Q: What does PET-OMat-S (machine-learned potential) give for Cu3PS2Se2 (space group C2)?
A: The volume is 19.2 Å³/atom.

Task: estimate the DFT-LDA result for a nanosheet of BiSbTe3.
Answer: electron affinity 4.63 eV

Task: estimate the GGA-PBE result for HfZr2CN2 (space group P3m1) (-3% (11-20) biaxial strain).
Answer: strain normal to the (11-20) plane 1.905 %

Task: estimate the GGA-PBEsol result for Zr2CN (space group R-3m) (+1% (0001) biaxial strain).
Answer: volume 12.5 Å³/atom

Task: estimate the PET-OMat-S (machine-learned potential) result for Nb2TaCo3 (space group Cm).
Answer: energy of formation -0.01 eV/atom

Q: What does DFT-LDA give for ordered Ga1.5Al0.5O3 (space group Cm)?
A: The volume is 10.3 Å³/atom.

Q: What does r²SCAN give for InGa5P3As3 (space group P3m1) (under an applied pressure of 4.5 GPa)?
A: The hole mass (harmonic mean over directions) is 0.215 m_e.

Q: What does GGA-PBEsol give for HfZrO4 (space group Pmmn) (+2% uniaxial strain along [010])?
A: The computed band gap is 4.00 eV.

Q: What does MACE-MPA-0 (machine-learned potential) give for CaCuOTe (space group Cmcm)?
A: The lowest optical phonon at the zone centre (negative if imaginary) is -36.60 cm⁻¹.

Task: estimate the GGA-PBE result for RhCuAl2 (space group P4/mmm).
Answer: density of states within about 0.2 eV of the Fermi level 0.309 states/eV per atom, mean Fermi velocity 7.156 10⁵ m/s, shear modulus (Hill average) 63.62 GPa, Young's modulus (Hill average) 167.1 GPa, elastic constant C11 202.1 GPa and elastic constant C12 119.9 GPa

Q: What does GGA-PBEsol give for MgGeNP (space group P3m1) (under uniaxial strain of +2% in the [11-20] direction, other dimensions fixed)?
A: The mean electron mass is 0.29 m_e.

Q: What does DFT-LDA give for TiNiGe2Si2 (space group C2) (under an applied pressure of 10 GPa)?
A: The volume is 12.8 Å³/atom.

Q: What does GGA-PBE give for Hg3Cd3STe5 (space group Pmmm)?
A: The volume is 27.6 Å³/atom.

Q: What does PBE+D3(BJ) give for WMoS4 (space group P-6m2)?
A: The lattice constant a is 3.151 Å, the lattice constant c is 12.10 Å, the density is 6.513 g/cm³ and the mean distance to the nearest neighbour is 2.404 Å.

Q: What does GGA-PBEsol give for ZrCrN2 (space group P-6m2) (remark: not the ground state)?
A: The density is 5.783 g/cm³, the mean distance to the nearest neighbour is 2.093 Å, the lattice constant a is 3.625 Å, the lattice constant c is 4.321 Å and the mean distance from the Cr site to its 5 nearest neighbours is 2.120 Å.

Task: estimate the GGA-PBE result for SrC2-II (space group C2/c).
Answer: lattice constant a 7.087 Å, lattice constant b 4.436 Å, lattice constant c 7.895 Å, density 3.151 g/cm³, mean distance to the nearest neighbour 1.763 Å and β of the conventional cell 108.5 °
Measurements on it find a = 7.045, b = 4.468, c = 7.684 Å (powder X-ray diffraction, on the paper's own axes). Measurements on SrC2 (tetragonal, I4/mmm) find a density of 3.2 g/cm³.